Calculated properties

Na2PtAs2 (#63) by PET-OMat-S (machine-learned potential) -> volume 22.9 Å³/atom
YMnAl (#129) by PBEsol -> volume 19.7 Å³/atom
chalcopyrite CuGaSe2 by MACE-MPA-0 (machine-learned potential) -> volume 22.7 Å³/atom; vs expt.: volume = 21.76 Å³/atom (293 K, diffraction)
Pt2SSe3 (#6) by optB88-vdW -> volume 21.4 Å³/atom
Be2ZnCd3Te6 (#1) by PBEsol -> volume 28.6 Å³/atom
TiSiO4 (#65) by PBEsol -> volume 9.2 Å³/atom
InGaAl2P3As (Ima2) by GFN1-xTB (tight binding) -> volume 22.7 Å³/atom
InBP2 (#160) by PET-MAD-S 1.6 (machine-learned potential) -> volume 18.2 Å³/atom
HfTiN2 (#123) by PBE -> volume 10.7 Å³/atom
Pb2Cd2Se3S (#139) by LDA -> volume 23.9 Å³/atom
zircon-type ScAsO4 (I41/amd) by LDA -> volume 11.2 Å³/atom
CdO (#216) by PBEsol -> volume 16.3 Å³/atom; vs expt.: CdO (Fm-3m): volume = 12.95 Å³/atom (diffraction)
TiCu6Al (Pmm2) by EAM (force field) (remark: doubtful: it relaxed to a cell whose proportions differ from the given one's by over 8%) -> volume 13.4 Å³/atom
Nb2MoN3 (Cmcm) by PET-MAD-S 1.6 (machine-learned potential) -> volume 10.5 Å³/atom
In3PSb2 (#44) by PET-OMat-S (machine-learned potential) -> volume 32.9 Å³/atom
gamma''-FeN by WC -> volume 9.2 Å³/atom; vs expt.: volume = 9.99 Å³/atom (diffraction)